1. MnFeC$_2$O$_6$ (space group R$\bar{3}$), B$_{\mathrm{C}}$, 1 out of 8: DFT-PBEsol (remark: not the ground state; doubtful: differences from other cells or methods may come from unequal k-meshes, smearings or other settings) highest spin moment of any atom 4.107 Bohr magnetons
2. RuPtNi$_4$Si$_6$ (space group I$\bar{4}$2m): WC (remark: doubtful: it includes the strain energy of another functional's geometry) ΔH$_f$ -0.31 eV per atom
3. Hf4Zr4C3N5 (space group P1), neutral Hf vacancy (site 4 of 4), 32-atom cell: DFT-PBE D(E) averaged from about 0.4 eV below to about 0.4 eV above E$_F$ 0.213 states/eV per atom
4. L11 PtCu (space group R-3m), neutral Pt-on-Cu antisite, 32-atom cell: DFT (r2SCAN) average outward breathing displacement of the defect's nearest neighbours 0.027 Å, greatest distance moved by any host atom 0.056 Å
5. In$_4$AlP$_3$As$_2$(11$\bar{2}$0) surface (space group R3m), slab thickness = 6.3 Å: hybrid DFT (HSE06) calculated VBM–CBM gap 1.22 eV
6. MnNbC$_2$(10$\bar{1}$0) surface (space group P6$_3$/mmc), slab thickness = 9.8 Å: MACE-MPA-0 (machine-learned potential) surface formation energy 1.07 J m-2
7. InSbTe$_3$, atomically thin sheet: DFT-PBEsol a 4.249 Å, b 7.226 Å, geometric thickness (center to center of the outermost atoms) 7.185 Å
8. NbWS$_4$ (space group P$\bar{6}$m2), Cl$_{\mathrm{S}}$ (next to 3 W), 1 out of 16: optB88-vdW (remark: doubtful: it includes the strain energy of another functional's geometry) substitution energy E$_{sub}$ 0.90 eV
9. YScB$_4$ (space group Immm): DFT (r2SCAN) (remark: doubtful: it includes the strain energy of another functional's geometry) ΔE$_{mix}$ vs. P6/mmm ScB$_2$ and P6/mmm YB$_2$ 39.16 meV per atom
10. hcp Ti: CHGNet 0.3.0 (machine-learned potential) cell volume per atom 17.4 A^3/atom; vs experiment: volume = 17.66 Å³/atom (diffraction)
11. ZnInAlO4 (space group Imma): SevenNet-l3i5 (machine-learned potential) cell volume per atom 11.5 A^3/atom
12. Mg$_2$CdZnS$_4$ (space group R3m), Cl$_{\mathrm{S}}$ (next to 3 Mg and 1 Zn), 1 out of 16: DFT (r2SCAN) (remark: doubtful: the moment doesn't fit the electron count, so bands are partly filled on this k-mesh) net magnetic moment of the simulation cell (spin only) 0.779 Bohr magnetons, highest spin moment of any atom 0.150 Bohr magnetons
13. BiSbSe$_2$Te (space group R3m), atomically thin sheet, N = 2 layers: r2SCAN+D3(BJ) energy of cleavage 0.37 J m-2
14. SnSiO$_4$ (space group C222$_1$): DFT-PBEsol calculated VBM–CBM gap 2.98 eV
15. Al$_2$PAs(11$\bar{2}$0) surface (space group R3m), slab thickness = 15.8 Å: DFT-PBE calculated VBM–CBM gap 1.09 eV
16. PtPdTe$_4$(010) surface (space group C2/m), slab thickness = 4.0 Å: DFT-PBEsol calculated VBM–CBM gap 0.00 eV
17. Ni2In3 (space group P-3m1): DFT-PBEsol cell volume per atom 17.3 A^3/atom; vs experiment: volume = 17.65 Å³/atom (diffraction)
18. SrPbZrNbO$_6$ (space group P2/m): MACE-MPA-0 (machine-learned potential) ΔH$_f$ -2.72 eV per atom
19. Sr$_2$N(11$\bar{2}$0) surface (space group R$\bar{3}$m), slab thickness = 5.7 Å: DFT (LDA) (remark: doubtful: it includes the strain energy of another functional's geometry) surface formation energy 0.97 J m-2
20. willemite-II Si$_3$N$_4$, C$_{\mathrm{N}}$, 1 out of 16: DFT (LDA) (remark: doubtful: it includes the strain energy of another functional's geometry) substitution energy E$_{sub}$ 3.93 eV
21. CdZnF4 (space group Cmmm), (100) surface, 13.9 Å film: PBE0@PBE calculated minimum vertical band gap 5.387 eV
22. W3NbS7Se (space group P3m1), Sb substituting for S (site 5 of 7), 4.76% Sb: r2SCAN+D3(BJ) a 3.236 Å, c 24.87 Å, ⟨d⟩ from the doped site to its 3 NNs 2.767 Å, relative variation of the volume per atom 1.166 %
23. CuO(101) surface (space group P4$_2$/mmc), slab thickness = 7.6 Å: DFT-PBEsol surface formation energy 0.78 J m-2
24. Sn$_3$GeAsS$_2$Cl (space group Pm): DFT (LDA) cell volume per atom 23.1 A^3/atom
25. AlS, Ge substituting for Al in a sheet, 1 in 18: DFT-PBEsol (remark: doubtful) net magnetic moment of the simulation cell (spin only) 0.499 Bohr magnetons, highest spin moment of any atom 0.007 Bohr magnetons
26. In$_3$AlGaN$_2$As$_3$ (space group Cm): DFT-PBEsol calculated VBM–CBM gap 0.00 eV
27. ZrMoIr$_2$Si$_2$ (space group Pmn2$_1$): DFT (LDA) D(E) averaged from about 0.4 eV below to about 0.4 eV above E$_F$ 0.581 states/eV per atom
28. Ta$_2$O$_5$(110) surface (space group Cmmm), slab thickness = 11.1 Å: hybrid DFT (HSE06) electron affinity χ 3.73 eV; vs experiment: Ta2O5 (phase not stated): electron affinity = 3.3 eV
29. Al$_3$Ga$_3$As$_4$Sb$_2$ (space group Cm): DFT-PBE average distance between Ga and its 4 nearest neighbours 2.564 Å, average distance between Al and its 4 nearest neighbours 2.554 Å
30. W$_3$Mo$_4$(110) surface (space group C2/m), slab thickness = 8.6 Å: DFT (r2SCAN) (remark: doubtful: it includes the strain energy of another functional's geometry) surface formation energy 3.40 J m-2
31. h-MgO(10$\bar{1}$0) surface (space group P6$_3$/mmc), slab thickness = 18.3 Å: DFT-PBE calculated minimum vertical band gap 3.063 eV; vs experiment: bulk MgO (Fm-3m): band gap = 7.8 eV (direct)
32. β-Ga$_2$O$_3$: DFT-PBEsol cell volume per atom 10.6 A^3/atom; vs experiment: volume = 10.44 Å³/atom (273 K, diffraction)